Simulation summary

ordered HgSe$_{0.25}$S$_{0.75}$ [Pmm2, No. 25] | DFT-LDA | volume 25.6 Å³/atom
beta-tritin tetranitride(0001) surface, film 5.2 angstroms in thickness | PBE+D3 (remark: doubtful: it includes the strain energy of another functional's geometry) | surface energy 1.71 J/m2
beta-manganese(IV) oxide, neutral vacant O site, cell size N$_{atoms}$ = 24 | DFT (PBEsol) | density of states within about 0.4 eV of the Fermi level 0.329 states/eV per atom | spin polarisation near the Fermi level -4.29 % | net spin moment of the cell 0.172 μB | largest spin moment on one atom 2.987 μB
γ′-TaCo$_3$(111) surface, film 6.2 angstroms in thickness | DFT-LDA (remark: doubtful: it includes the strain energy of another functional's geometry) | surface energy 3.25 J/m2
Cd$_6$SSe$_3$Te$_2$ [P3m1, No. 156], P replacing Te (site 2 of 2), site fraction 1/6 | AM05 (remark: doubtful) | net spin moment of the cell 0.008 μB | largest spin moment on one atom 0.002 μB
CdTiCl$_6$, isolated sheet | DFT (PBE) | electron affinity 5.64 eV
magnesium metasilicate [C2/m, No. 12] | DFT (PBEsol) | elastic Debye temperature 696.4 K [observed: MgSiO3 (enstatite, Pbca): Debye temperature = 719 K]
GeSSe [P3m1], sheet, 2 layers | PBEsol0 (remark: doubtful: the step to a band edge, which was taken from another method's bands, may not hold here) | computed smallest direct gap 1.766 eV
Be4Te3Se [P-43m] | GW (G0W0 from PBE) | computed band gap 2.71 eV
Li3LaCSe [Cm], P substituting for Se, 1 in 4 | PET-OMat-S (machine-learned potential) | substitution energy 1.58 eV
B$_2$AsN [Cm, No. 8] | PET-MAD-S 1.6 (machine-learned potential) | formation energy -0.15 eV/atom
Al2Cu [P-3m1] | EAM (force field) (remark: doubtful: it relaxed to a cell whose proportions differ from the given one's by over 8%) | volume 13.8 Å³/atom [observed: Al2Cu (I4/mcm): volume = 14.96 Å³/atom (diffraction)]
ordered Hf$_{1.5}$Ti$_{1.5}$N$_2$ [R32, No. 155] | LAK | density of states within about 0.4 eV of the Fermi level 0.435 states/eV per atom
Mg$_2$GaAl$_3$O$_8$ [C2/m, No. 12], Na replacing Mg, site fraction 1/4 | PW91 | computed widest gap near the Fermi level 3.263 eV | computed gap between filled and empty levels 0.000 eV
Si7Ge [R3] | r2SCAN meta-GGA | energy of mixing from Ge and Si in the R-3 structure 5.370 meV/atom
zinc-blende ZnS(110) surface, film 7.6 angstroms in thickness | DFT (PBEsol) | mean distance to the nearest neighbour 2.266 Å | distance between the film's outermost nuclei 6.000 Å | shortest distance between two atoms 2.250 Å
Pt$_4$O$_4$SeS$_3$ [P3m1, No. 156], isolated sheet, 2L | r2SCAN+rVV10 | cleavage energy 1.00 J/m2
ZrSiC$_2$ [P3m1, No. 156], N replacing C (site 2 of 6), site fraction 1/24 | HSE06 hybrid DFT (remark: doubtful) | net spin moment of the cell 1 μB
TiNbO$_4$(100) surface [Cmmm, No. 65], film 13.2 angstroms in thickness | r2SCAN meta-GGA | work function 4.77 eV
Hf$_2$Ti$_2$VN$_5$ [I4mm, No. 107] | SevenNet-0 (machine-learned potential) | shear modulus (Hill average) 101.6 GPa | Young's modulus (Hill average) 271.1 GPa | elastic constant C11 432.9 GPa | elastic constant C12 293.1 GPa | elastic constant C13 137.6 GPa | elastic constant C33 466.1 GPa
ordered Ga$_{0.5}$Al$_{0.5}$As [Cm, No. 8], neutral vacant As site (site 2 of 4), 32-atom supercell under -0.8% (100) biaxial strain ({0001} of the parent hexagonal lattice), pure-element chemical potentials | PBE+D3(BJ) (remark: doubtful: it includes the strain energy of another functional's geometry) | formation energy 3.44 eV
WNbS$_2$Se$_2$ [P3m1, No. 156], neutral vacant Se site (next to 3 Nb), 24-atom simulation cell, with respect to the elemental phases | PBE+D3(BJ) | formation energy 2.35 eV
Hf$_4$N$_3$ [R3m, No. 160], Zr replacing Hf (site 2 of 4), 25% Zr doping | rev-vdW-DF2 (remark: doubtful) | density of states within about 0.4 eV of the Fermi level 0.453 states/eV per atom
SrCaCu$_2$Sb$_2$ [P$\bar{3}$m1, No. 164], Pb replacing Cu, site fraction 1/8 | DFT (PBE) | lattice constant a 4.558 Å | lattice constant c 8.781 Å | mean distance from the doped site to its 3 nearest neighbours 2.955 Å | change in volume per atom 4.723 %
ordered Si$_{0.5}$Sn$_{0.5}$(100) surface [Imm2, No. 44], 4.2 Å slab, dangling bonds saturated with H | revPBE+D3(BJ) (remark: doubtful: it includes the strain energy of another functional's geometry) | surface energy relative to the bulk and H2 molecules 0.487 J/m²
FeSi-type manganese silicide(001) surface, film 4.5 angstroms in thickness | DFT (PBEsol) | work function 4.48 eV
Ga3Al3P2As4 [P3m1], Mg substituting for Al (next to 3 As and 1 P), 8.33% Mg | DFT (PBE) (remark: doubtful: the moment doesn't fit the electron count, so bands are partly filled on this k-mesh) | net spin moment of the cell 0.526 μB | largest spin moment on one atom 0.045 μB
elemental rhodium, (311) slab, around 11 angstroms thick, outermost rhodium swapped out for ruthenium | RPBE | work function 4.29 eV
Sb$_2$AsClBr$_2$ [Pmn2$_1$, No. 31] | PBE+D3(BJ) (remark: without LO-TO splitting) | highest zone-center phonon 219 cm-1
ordered GaTe$_{0.5}$Se$_{0.5}$, isolated sheet | PET-MAD-S 1.6 (machine-learned potential) | mean in-plane Young's modulus of the sheet 62.97 N/m
TaMn$_2$Al [Fm$\bar{3}$m, No. 225] | DFT (PBEsol) | magnetic moment 0.50 μB/atom
HfTi3N2 [Amm2], (010) surface, 10.4 Å film | PET-OMAD-S (machine-learned potential) | surface energy 2.07 J/m2